La4Bi3Te (#139), Pb-on-Bi substitution (site 2 of 2), Pb doping level: 6.67% by r²SCAN+SOC → DOS near EF (about ±0.4 eV) 0.331 states/eV per atom
CrIr8 (#139), Cu-on-Ir substitution (next to 1 Cr and 11 Ir), 1/24 substitution by GGA-PBEsol → ΔE_sub 0.74 eV
SrAg2SeTe(11-20) slab (#156), slab thickness = 6.8 Å by r²SCAN → VBM depth below vacuum 4.48 eV
Cu2HgSiSeTe3 (#8) by r²SCAN → a-axis length 8.556 Å, b lattice parameter 8.585 Å, lattice parameter c 7.161 Å
Sc2BiTe (R-3m) by HSE → DOS near EF (about ±0.4 eV) 0.444 states/eV per atom
Hf2Cu2Ga(100) slab (#127), slab thickness = 13.0 Å by HISS → calculated band-gap energy 0.00 eV
SnGe5C2 (P1), neutral Sn vacancy, 32-atom cell, from the pure elements by optB88-vdW (remark: doubtful: it includes the strain energy of another functional's geometry) → energy of formation 2.03 eV
orthorhombic LaTiO3 (Pnma), (100) surface, 11.2 Å film by optPBE-vdW → DOS near EF (about ±0.2 eV) 0.461 states/eV per atom
Fe2Pt5Ni3 (P4/mmm), Ir substituting for Pt (site 2 of 3), 4% Ir by GGA-PBEsol → DOS near EF (about ±0.4 eV) 1.294 states/eV per atom, near-EF spin polarization -20.31 %, total spin magnetic moment of the cell 44.76 Bohr magnetons, highest spin moment of any atom 2.882 Bohr magnetons
DyMoB4(010) slab (#55), slab thickness = 5.8 Å by PET-OMat-S (machine-learned potential) → surface energy σ 2.45 J/m^2
CrI3 (R-3) by rVV10 → a-axis length 6.949 Å, lattice parameter c 19.74 Å, mass density 5.223 g/cc, mean nearest-neighbour distance 2.757 Å, mean interlayer distance 6.579 Å [measured: a = 6.867, c = 19.807 Å (diffraction); CrI3 (phase not stated): density 5.32 g/cm³ (298 K)]
PtPd4Cu4 (#139) by PET-OMat-S (machine-learned potential) → stiffness matrix element C44 77.35 GPa, polycrystalline Poisson's ratio ν (Hill average) 0.359, longitudinal wave velocity of the polycrystalline aggregate 4.458 km/s, transverse wave speed cT in a polycrystalline solid 2.093 km/s, Debye temperature from elastic wave velocities 291.6 K
Tl2WCl4Br2(110) slab (#12), slab thickness = 11.4 Å by HSE (remark: doubtful) → calculated band-gap energy 0.29 eV
AuAg8In3 (#156), Cd-on-Ag substitution (site 7 of 8), 1/32 substitution by HSE (remark: doubtful) → ΔE_sub -0.13 eV
MgO (P63mc), (11-20) surface, 4.9 Å film by HSE → VBM depth below vacuum 6.29 eV [measured: MgO (Fm-3m): ionisation energy 9.1 eV (UPS)]
NaTaBr6 (#12), sheet, 1L nanosheet by HISS+SOC → calculated Eg^dir 3.341 eV, mh* (harmonic average over directions) 2.484 mₑ